CdInGa4 (I-4m2); HSE06; density of states within about 0.4 eV of the Fermi energy 0.348 states/eV per atom
germanium diphosphide (Pa3̄, #205), at 16 GPa; PBEsol; density of states within about 0.4 eV of the Fermi energy 0.184 states/eV per atom
Bi₂Ti₄Sb₅As (Amm2, #38), +2.4% equibiaxial strain in (010); PBEsol; density of states within about 0.4 eV of the Fermi energy 0.480 states/eV per atom; E(ε) − E(0) 13.84 meV/atom; ⟨σ∥⟩ (tension positive) 4.154 GPa
YMn2Si2 (Fmmm); HSE06; density of states within about 0.4 eV of the Fermi energy 0.258 states/eV per atom; electron spin polarization in an energy window around EF -26.93 %; largest atomic spin magnetic moment 4.070 μ_B; vs measured: YMn2Si2 (I4/mmm): ordered moment = 2.4 μB (for Mn, 80 K, neutron powder diffraction)
Ag₄Mg₂CaSr₅ (I4/mmm, #139), cell parameters taken from BaSr₅Mg₂Ag₄; r2SCAN; density of states within about 0.4 eV of the Fermi energy 0.770 states/eV per atom
Ba2PtZnSb2 (Amm2); vdW-DF2; density of states within about 0.4 eV of the Fermi energy 0.428 states/eV per atom
Cu₂CaSi₂N (Fmmm, #69); HSE06; density of states within about 0.4 eV of the Fermi energy 0.229 states/eV per atom
WTi₃Zr₂C₆ (P4/mmm, #123); optB86b-vdW; density of states within about 0.4 eV of the Fermi energy 0.300 states/eV per atom
AlZn₃MgLi (R3m, #160); vdW-DF2 (remark: doubtful); density of states within about 0.4 eV of the Fermi energy 0.303 states/eV per atom
OsFeMn₂Si₈ (I4/mmm, #139); optB86b-vdW+SOC; density of states within about 0.4 eV of the Fermi energy 0.449 states/eV per atom
Ag₂SrGeSi (Fmm2, #42); r2SCAN+rVV10; density of states within about 0.4 eV of the Fermi energy 0.300 states/eV per atom
PtZr₃Se₈ (P3̄m1, #164), at 6 GPa; LDA; density of states within about 0.4 eV of the Fermi energy 0.220 states/eV per atom
ZrV2Mo3 (P2/m); HISS; density of states within about 0.4 eV of the Fermi energy 0.729 states/eV per atom
NiCo₂PtGe₂ (Pmm2, #25); PBEsol+SOC; density of states within about 0.4 eV of the Fermi energy 0.962 states/eV per atom; largest atomic spin magnetic moment 0.891 μ_B; maximum absolute site-resolved orbital moment m_orb 0.102 μ_B
InZnPtBa (Cm, #8); optB88-vdW; density of states within about 0.4 eV of the Fermi energy 0.585 states/eV per atom
Ru2CuPtO8 (Immm), -1.5% biaxial strain in the (100) plane; r2SCAN; density of states within about 0.4 eV of the Fermi energy 0.572 states/eV per atom; E(ε) − E(0) 4.863 meV/atom; ⟨σ∥⟩ (tension positive) -5.214 GPa
Al₅Ti (R3̄c, #167); LDA; density of states within about 0.4 eV of the Fermi energy 0.610 states/eV per atom
RuLaSi₃ (Fmm2, #42); PBEsol; density of states within about 0.4 eV of the Fermi energy 0.383 states/eV per atom; largest normal-mode wavenumber at the simulation cell's Brillouin-zone center 408.7 cm-1
PtLaSi (Fdd2, #43); SCAN+rVV10; density of states within about 0.4 eV of the Fermi energy 0.628 states/eV per atom
PtAl₂ (I4/mcm, #140); HISS; density of states within about 0.4 eV of the Fermi energy 0.321 states/eV per atom
Ta2WSnS8 (P3m1), on the lattice of Ta2WSnSe8; LDA; density of states within about 0.4 eV of the Fermi energy 0.399 states/eV per atom
Ga₃Hg₃S₃Te₂Se (P31m, #157); r2SCAN; density of states within about 0.4 eV of the Fermi energy 0.210 states/eV per atom
Cu₂Ta (Fmmm, #69); r2SCAN; density of states within about 0.4 eV of the Fermi energy 0.715 states/eV per atom; largest normal-mode wavenumber at the simulation cell's Brillouin-zone center 226.3 cm-1
Ta₆CN₅ (P6̄m2, #187); r2SCAN; density of states within about 0.4 eV of the Fermi energy 0.253 states/eV per atom
CoMo (P4/mmm, #123); r2SCAN; density of states within about 0.4 eV of the Fermi energy 0.690 states/eV per atom
ordered ZrSe₀.₇₅S₀.₂₅ (I4mm, #107); HSE06; density of states within about 0.4 eV of the Fermi energy 0.463 states/eV per atom; largest normal-mode wavenumber at the simulation cell's Brillouin-zone center 297.3 cm-1; enthalpy of mixing ΔH_mix from the P4/nmm end members ZrS and ZrSe 14.94 meV/atom
Sn₈AuAgIr₂ (I4/mmm, #139); HSE06; density of states within about 0.4 eV of the Fermi energy 0.359 states/eV per atom; largest normal-mode wavenumber at the simulation cell's Brillouin-zone center 171.4 cm-1; enthalpy of mixing ΔH_mix from the P4/mmm end members IrAuSn₄ and IrAgSn₄ 0.794 meV/atom
TiHf₂Ba₃P₆ (C2/m, #12); r2SCAN; density of states within about 0.4 eV of the Fermi energy 0.193 states/eV per atom; largest normal-mode wavenumber at the simulation cell's Brillouin-zone center 322.5 cm-1; enthalpy of mixing ΔH_mix from the R3̄m end members BaTiP₂ and BaHfP₂ 7.771 meV/atom
NiCrSe₂ (P3̄1m, #162), cell parameters taken from TiCrSe₂; r2SCAN; density of states within about 0.4 eV of the Fermi energy 0.650 states/eV per atom; electron spin polarization in an energy window around EF -14.94 %; largest atomic spin magnetic moment 3.706 μ_B
BiSnInAu₂Sb (P4̄m2, #115); r2SCAN+SOC; density of states within about 0.4 eV of the Fermi energy 0.408 states/eV per atom; enthalpy of mixing ΔH_mix from the P4̄m2 end members Au₂InSn₂Sb and Au₂InBi₂Sb -7.578 meV/atom
yttrium monosilicide (P2₁/m, #11); rSCAN; density of states within about 0.4 eV of the Fermi energy 0.503 states/eV per atom
Sc2NiAl8 (P4/mmm); HSEsol; density of states within about 0.4 eV of the Fermi energy 0.248 states/eV per atom